Computed values

Calculations on CsScP2O7 in P312 with r2SCAN yield an ε<sub>∞</sub> (r2SCAN) of 2.82.
With HSE06, we obtain for orthorhombic LuAlCl<sub>6</sub> in Pnn2, no. 34 a theoretical bandgap of 5.63 eV.
Calculations on Re2TeSe3 in P-1 with r²SCAN+rVV10 yield a mass density of 9.17 g/cc, an energy relative to the most stable decomposition products of 40 meV atom⁻¹ and an E<sub>coh</sub> per atom of 4.78 eV per atom.
With r2SCAN, we obtain for tetragonal Li<sub>4</sub>Hf<sub>4</sub>Os<sub>3</sub> in I4/mmm, no. 139 a mass density of 10.75 g/cc, an energy relative to the most stable decomposition products of 114 meV atom⁻¹, an E<sub>coh</sub> per atom of 5.42 eV per atom and an electronic density of states at the Fermi level N(E<sub>F</sub>) of 0.49 per eV per atom.
With r2SCAN, we obtain for orthorhombic ordered ScGa<sub>0.5</sub>Al<sub>0.5</sub> in Cmcm, no. 63 a formation energy per atom of -0.57 eV per atom.
Calculations on triclinic Cs<sub>2</sub>CuBeF<sub>6</sub> in P-1, no. 2 with r2SCAN yield a mass density of 4.29 g/cc and an E<sub>coh</sub> per atom of 4.29 eV per atom.
With r²SCAN+U+rVV10, we obtain for tetragonal Rb<sub>2</sub>MnBrCl<sub>4</sub> in P4/mmm, no. 123 a theoretical bandgap of 1.05 eV.
With r2SCAN, we obtain for CsCl-type CsAu in Pm-3m, no. 221 an atomic volume of 39.0 Å³ per atom. Measurements on CsAu (Pm-3m) find a volume of 38.71 Å³/atom (diffraction).
With HSE06, we obtain for orthorhombic BaFe<sub>2</sub>Se<sub>3</sub> in Amm2, no. 38 a theoretical bandgap of 2.01 eV. As measured, BaFe2Se3 (Pnma) has a band gap of 0.25 eV (single crystal, 300 K, optical conductivity onset from reflectivity).
Calculations on tetragonal CsVTe<sub>2</sub> in I-4m2, no. 119 with PBE yield an atomic volume of 38.3 Å³ per atom.
Calculations on perovskite CeScO<sub>3</sub> with PBE yield an atomic volume of 13.3 Å³ per atom.
With r²SCAN+U, we obtain for monoclinic LaMnO<sub>3</sub> in P2<sub>1</sub>/c, no. 14 a formation energy per atom of -3.01 eV per atom. Experimentally, LaMnO3 (Pnma) has a formation enthalpy of -1425 kJ/mol, or -2.954 eV/atom (298.15 K, experimental standard enthalpy).
Calculations on orthorhombic Ca<sub>2</sub>Ag<sub>2</sub>Pb in Immm, no. 71 with r2SCAN yield a net magnetic moment μ of 0.00 μB/atom.
With PBE, we obtain for cubic KNaNiH<sub>6</sub> in F-43m, no. 216 a formation energy per atom of -0.17 eV per atom.
With HSE06, we obtain for monoclinic La<sub>2</sub>O<sub>2</sub>NF in C2/m, no. 12 a theoretical direct gap E<sub>g</sub>^dir of 1.58 eV.
Calculations on rhombohedral Sc<sub>2</sub>CI<sub>2</sub> in R-3m, no. 166 with HSE06 with spin-orbit coupling yield a difference between the direct and fundamental band gaps (HSE06+SOC) of 1.50 eV and a HSE06 band gap reduction due to spin-orbit coupling of 0.36 eV.
With r2SCAN, we obtain for orthorhombic BaIrZn<sub>4</sub> in Cmcm, no. 63 a net magnetic moment μ of 0.00 μB/atom.
With r²SCAN+rVV10, we obtain for orthorhombic ordered CaMnSb<sub>0.5</sub>As<sub>1.5</sub> in Pmn2<sub>1</sub>, no. 31 a largest site-resolved magnetic moment of 3.85 Bohr magnetons, a J<sub>s</sub> of 0.00 T, a Fermi-level spin polarization magnitude of 0.0 % and an energy advantage of parallel spin alignment over the best alternative arrangement of -454 meV per magnetic atom.
Calculations on monoclinic NaCrVF<sub>6</sub> in Pc, no. 7 with r2SCAN yield a formation energy per atom of -3.08 eV per atom.
With HSE06, we obtain for tetragonal RbNaSe in P4/nmm, no. 129 a theoretical bandgap of 2.97 eV.
Calculations on K3Co4O8 in P4mm with r²SCAN+U yield a net magnetic moment μ of 0.01 μB/atom.
Calculations on cubic NaEuTa<sub>2</sub>O<sub>6</sub> in Fm-3m, no. 225 with r2SCAN yield a theoretical bandgap of 0.00 eV.
Calculations on U3Ir4Ge4 in Immm with r2SCAN yield an electronic density of states at the Fermi level N(E<sub>F</sub>) of 0.529 per eV per atom.
Calculations on Fe3O4 in I41/amd (transition: Curie) with r²SCAN+U fit to orders, Monte Carlo yield a Curie temperature from energy mapping of 314 K. As measured, Fe3O4 (Fd-3m) has a Curie temperature of 858 K.